When Nb2O5 (niobium pentoxide) in P2/m is calculated with PBEsol, the volume per atom is 13.7 Å³ per atom. In experiments on Nb2O5 (C2/c), the volume is 11.91 Å³/atom (diffraction).
We ran PBE on the titanium niobium nitride TiNbN2 in P4/mmm (-1.6% uniaxial deformation along [001]) and found that its volume per atom is 10.2 Å³ per atom.
We ran Stillinger-Weber (force field) on wurtzite ZnS in P63mc (+1% biaxial strain in the (10-10) plane) and found that its volume per atom is 19.9 Å³ per atom. In experiments on unstrained ZnS (P63mc), the volume is 19.81 Å³/atom (diffraction).
We ran PBE on B2 ruthenium aluminide in Pm-3m (+2% (111) biaxial strain) and found that its volume per atom is 13.9 Å³ per atom. In experiments on unstrained RuAl (Pm-3m), the volume is 13.39 Å³/atom (diffraction).
We ran MACE-MPA-0 (machine-learned potential) on Sc2OSeTe in R3m and found that its volume per atom is 19.9 Å³ per atom.
When MgHgTe10 in C2/m is calculated with PBE, the volume per atom is 34.9 Å³ per atom.
We ran PBE on rock-salt vanadium nitride in Fm-3m and found that its volume per atom is 8.8 Å³ per atom. In experiments on it, the volume is 8.79 Å³/atom (diffraction).
When ordered InTe0.5S0.5 in Ima2 (+1% uniaxial deformation along [100]) is calculated with PBEsol, the volume per atom is 27.7 Å³ per atom.
When Cd3Zn2O5 in R-3m (+2% uniaxial strain along [0001]) is calculated with PET-MAD-S 1.6 (machine-learned potential), the volume per atom is 11.7 Å³ per atom.
When SnSiO4 in P-421m is calculated with r2SCAN+D3(BJ)-ATM, the volume per atom is 9.8 Å³ per atom.
We ran PBE+D3(BJ) on GeSiO4 in Cmmm (+1% uniaxial strain along [001]) and found that its volume per atom is 8.7 Å³ per atom.
We ran PBEsol on HCrO2 in Pm (-1.2% uniaxial deformation along [001]) and found that its volume per atom is 8.3 Å³ per atom. As measured, unstrained HCrO2 (Pmn21) has a volume of 7.82 Å³/atom (diffraction).
When ordered Hf0.25Zr0.5Ti0.25Se2 in P2/m (+1% (100) biaxial strain) is calculated with rev-vdW-DF2, the volume per atom is 24.5 Å³ per atom.
When ordered Cd0.25Zn0.75Se in P3m1 is calculated with PBEsol, the volume per atom is 23.7 Å³ per atom.
We ran PBE on the molybdenum indium selenide Mo3InSe3 in P63/m (-1.5% uniaxial deformation along [11-20]) and found that its volume per atom is 22.9 Å³ per atom.
When the scandium bismuth ruthenium oxide Sc2BiRuO6 in R3 is calculated with MACE-MPA-0 (machine-learned potential), the volume per atom is 12.7 Å³ per atom.
We ran CHGNet 0.3.0 (machine-learned potential) on the vanadium niobium oxide VNbO4 in Cmmm (-2% uniaxial deformation along [100]) and found that its volume per atom is 11.4 Å³ per atom.
We ran PBEsol on VIn2PO8 in Amm2 (+3.6% (001) biaxial strain) and found that its volume per atom is 13.4 Å³ per atom.
We ran PBEsol on TiAl3-type TaPd3 and found that its volume per atom is 14.9 Å³ per atom. In the lab, it shows a volume of 15.01 Å³/atom (diffraction).
We ran PBEsol on the scandium indium aluminum oxide ScInAl2O6 in R3 and found that its volume per atom is 10.3 Å³ per atom.
When the silver titanium fluoride Ag5Ti2F13 in C2/m (+1% (001) biaxial strain) is calculated with PBEsol, the volume per atom is 13.5 Å³ per atom.
When AuTe2I in Pmma (-2.4% (001) biaxial strain) is calculated with PET-OMat-S (machine-learned potential), the volume per atom is 31.4 Å³ per atom. Experimentally, unstrained AuTe2I (Pmma) has a volume of 30.24 Å³/atom (diffraction).
We ran PET-MAD-S 1.6 (machine-learned potential) on NbSiC2 in P3m1 (+2% (0001) biaxial strain) and found that its volume per atom is 12.6 Å³ per atom.
We ran PBE+D3(BJ) on ordered In0.5Ga0.5S in R3m and found that its volume per atom is 23.6 Å³ per atom.
We ran PBEsol on the Fe-Co-Pt-Ni compound FeCoPtNi in Pmmm (-1% (001) biaxial strain) and found that its volume per atom is 11.9 Å³ per atom.
When the titanium palladium silicide TiPdSi2 in Pmn21 (+3% uniaxial deformation along [100]) is calculated with PBE, the volume per atom is 14.7 Å³ per atom.
When Sr3Al3Si2TaO14 in P321 is calculated with PBEsol, the volume per atom is 12.7 Å³ per atom.
When the tantalum niobium nitride TaNb2N3 in Amm2 (+4.5% uniaxial deformation along [010]) is calculated with PBEsol, the volume per atom is 10.9 Å³ per atom.
We ran PBEsol on Li8VO6 in R-3 (at 9 GPa) and found that its volume per atom is 7.5 Å³ per atom.
We ran SevenNet-l3i5 (machine-learned potential) on the strontium titanium ruthenium oxide Sr2TiRuO6 in P4/mmm and found that its volume per atom is 12.4 Å³ per atom.
When FePt2Ni4 in R-3m is calculated with MACE-MPA-0 (machine-learned potential), the volume per atom is 12.8 Å³ per atom.
We ran PBE on the cadmium mercury sulfide Cd2HgS3 in I-4m2 and found that its volume per atom is 25.9 Å³ per atom.